[PBE] cubic PbHfO3, starting symmetry: Pmmm: calculated lowest direct band-gap energy E_dir = 2.431 eV [lab value: PbHfO3 (perovskite, Pbam): band gap 3.4 eV (optical measurement)]
[AM05] ScHfCu2 (space group P4/mmm), +0.5% uniaxial strain along [100]: calculated band gap Eg = 0.00 eV
[SevenNet-l3i5+D3(BJ) (machine-learned potential)] HfGeSi2O8 (space group C2): atomic volume = 15.9 Å^3/atom
[PBE+D3(BJ)] tetragonal ordered Ge0.9Si0.1 (space group I-4m2, #119), [100], [001] shear strain component = +0.75% (remark: without LO-TO splitting): highest optical phonon frequency at Γ = 386 cm⁻¹
[PET-MAD-S 1.6 (machine-learned potential)] LaB6 (space group Pm-3m): B0 = 126 GPa [lab value: bulk modulus 164 GPa (CaB6 type)]
[PBE] rhombohedral Sr2OS (space group R-3m, #166): frequency of the lowest Γ-point optical mode (negative values denote imaginary frequencies) = 95.74 cm⁻¹, average electronic part of the relative permittivity = 4.451
[PBEsol] tetragonal LaBiAl2O6 (space group I-42m, #121), -1% uniaxial deformation along [001] (remark: doubtful): orientationally averaged effective hole mass (harmonic average) = 1.292 mₑ
[optB88-vdW] monoclinic Ge9SnSi2 (space group Cm, #8), +1.5% uniaxial deformation along [010]: atomic volume = 24.7 Å^3/atom
[CHGNet 0.3.0 (machine-learned potential)] tetragonal TeMoO6 (space group P4/mmm, #123): B0 = 169 GPa
[PW91] trigonal Ba3Zr2HfO9 (space group P-3m1, #164) (remark: doubtful: it includes the strain energy of another functional's geometry): E_form = -3.57 eV atom⁻¹
[Stillinger-Weber (force field)] cubic ordered Cd0.75Zn0.25S (space group P-43m, #215), (001) plane strained biaxially by -1%: frequency of the lowest Γ-point optical mode (negative values denote imaginary frequencies) = 130.4 cm⁻¹
[PBE] cubic CrH2 (space group Fm-3m, #225), constrained to the VH2 lattice: average nearest-neighbor distance ⟨dNN⟩ = 1.823 Å, ⟨dNN⟩ (Cr site, 8-fold coordination) = 1.823 Å
[LDA] Ge5Si (space group Imm2): atomic volume = 22.2 Å^3/atom
[MACE-MPA-0 (machine-learned potential)] hexagonal HfMnB (space group P-62m, #189): B0 = 229 GPa
[optB88-vdW] Sr2TiTaO6 (space group P4/mmm): atomic volume = 12.8 Å^3/atom
[r²SCAN+rVV10] hexagonal Ti3Pt3GeSi2 (space group P-62m, #189): calculated band gap Eg = 0.00 eV
[PBEsol] orthorhombic ordered Sn0.25Si0.75O2 (space group Cmmm, #65): E_form = -2.43 eV atom⁻¹
[PBEsol] monoclinic Au5Ag (space group P2/m, #10), (001) plane strained biaxially by -1.2% (remark: doubtful): E_strain = 4.425 meV/atom
[PBEsol] tetragonal KEuHfNbO6 (space group P4_2/mmc, #131): calculated band gap Eg = 0.00 eV
[PBEsol] Li2NiTiS4 (space group P2/m), +1% uniaxial strain along [001]: a-axis lattice constant = 5.934 Å, b = 3.358 Å, c lattice constant = 6.136 Å, calculated density = 3.386 g/cm3, average nearest-neighbor distance ⟨dNN⟩ = 2.365 Å, smallest first-neighbour distance of lithium = 2.490 Å
[PBEsol] monoclinic LiMn2O3 (space group C2/c, #15) (remark: not the ground state): E_form = -1.64 eV atom⁻¹
[r²SCAN+D4] monoclinic ordered Mg0.5Zn0.5Cl2 (space group C2/m, #12), (100) plane strained biaxially by +1.6% (remark: doubtful): orientationally averaged effective hole mass (harmonic average) = 2.070 mₑ
[SevenNet-0 (machine-learned potential)] tetragonal CaPbHf2O6 (space group P4/mmm, #123) (remark: without LO-TO splitting): highest optical phonon frequency at Γ = 794 cm⁻¹
[GFN1-xTB (tight binding)] orthorhombic Ga3AlP3As (space group Amm2, #38), -2.4% uniaxial deformation along [100]: atomic volume = 22.1 Å^3/atom
[SevenNet-l3i5 (machine-learned potential)] cubic PtO2 (space group Fm-3m, #225): E − E_rutile = 377.3 meV/atom
[LDA] Cd4S2SeTe (space group P4mm): average DOS within approximately ±0.2 eV of the Fermi level = 0.161 states/eV per atom
[PET-OMat-S (machine-learned potential)] cubic TiMoHf2 (space group Fm-3m, #225): B0 = 117 GPa
[GFN1-xTB (tight binding)] orthorhombic Al3PAs2 (space group Cmc2_1, #36), +1.5% uniaxial deformation along [010]: atomic volume = 21.6 Å^3/atom
[PBE] rhombohedral TiMoC2 (space group R-3m, #166): average DOS within approximately ±0.2 eV of the Fermi level = 0.325 states/eV per atom, mean carrier speed at the Fermi energy = 5.396 10⁵ m/s
[PBEsol] delafossite CuInO2 (space group R-3m, #166): calculated lowest direct band-gap energy E_dir = 0.780 eV
[PBE] monoclinic HfTiGe2O8 (space group Cm, #8): atomic volume = 12.0 Å^3/atom
[PBE] AlNbO4 (space group P-4m2): calculated lowest direct band-gap energy E_dir = 2.227 eV